Calculated properties

Compound	Symmetry	Case	experiment	Theory	Remark	Result
C10H6Al2F4N4	C2/m	-	-	r²SCAN+D3(BJ)	-	heat of formation -0.6 eV per atom
IrAg7	Fm-3m	at p = 12 GPa	-	LDA (VWN)	-	calculated energy gap 0.0 eV
CoNiAl	P3m1	-	-	PBEsol+DMFT	-	largest persistent d-electron local moment in the paramagnet 1.040 Bohr magnetons; largest instantaneous d-electron local moment 1.692 Bohr magnetons; quasiparticle mass enhancement 1/Z 2.245
Pb3SSeTe	P3m1	-	-	LDA	doubtful: the gap is so narrow that the bands may be inverted	directionally averaged hole effective mass (harmonic mean) 0.100 m₀
MgZnO2	P3m1	-	-	r2SCAN	doubtful: it includes the strain energy of another functional's geometry	heat of formation -2.3 eV per atom
Ag5Cu3	Amm2	uniaxially strained by -0.8% along [010]	-	PET-OMAD-S (machine-learned potential)	-	volume per atom 15 Å³ per atom
tantalum(IV) carbide	P63/mmc	wurtzite starting geometry	-	WC	-	DOS near E_F (about ±0.2 eV) 0.423 states/eV per atom; mean magnitude of the group velocity on the Fermi surface 6.263 10⁵ m/s
Sc2VAsO8	Amm2	+2.25% (001) biaxial strain, out-of-plane dimension fixed	-	PET-OMat-S (machine-learned potential)	-	energy relative to the unstrained structure 8.641 meV per atom; average in-plane stress (tensile positive) 4.374 GPa
FeC6Ge2N6	P-3	-	-	HSE06	doubtful: the cell's symmetry or starting geometry may have kept it from a lower structure	calculated min. direct gap 5.372 eV
anosovite-type tritantalum pentanitride	-	uniaxially strained by -1.5% along [001]	Ta3N5 (Cmcm): a = 3.893, b = 10.264, c = 10.264 Å (diffraction, on the paper's own axes); unstrained Ta3N5 (Cmcm): density = 9.85 g/cm³	r2SCAN	-	unit cell dimension a 3.900 Å; lattice parameter b 10.30 Å; length of lattice vector c 10.15 Å; volumetric mass density 9.979 g/cm³; mean distance to the closest neighbouring atom 1.998 Å; minimum first-shell distance around N 1.950 Å
Cr4InTe8	F-43m	FM configuration	-	MS-PBEl	-	volume per atom 29 Å³ per atom
Sc4Co2PdZn	R-3m	without spin polarization	-	PBEsol	-	DOS near E_F (about ±0.4 eV) 0.680 states/eV per atom; energy relative to the ferromagnetically initialized state 0.00 meV per Co atom
In3GaAs2Sb2	Pmm2	-	-	LDA	-	volume per atom 29 Å³ per atom
Y2Mn3FeSi4	P-4m2	-	-	SevenNet-l3i5 (machine-learned potential)	-	heat of formation -0.7 eV per atom
Cd4SSe2Te	Amm2	at p = 8 GPa	-	LC-ωPBE	-	calculated min. direct gap 5.854 eV
SiCl3	R-3	+2.25% shear strain between [1-100] and [11-20]	-	TASK	-	calculated min. direct gap 6.646 eV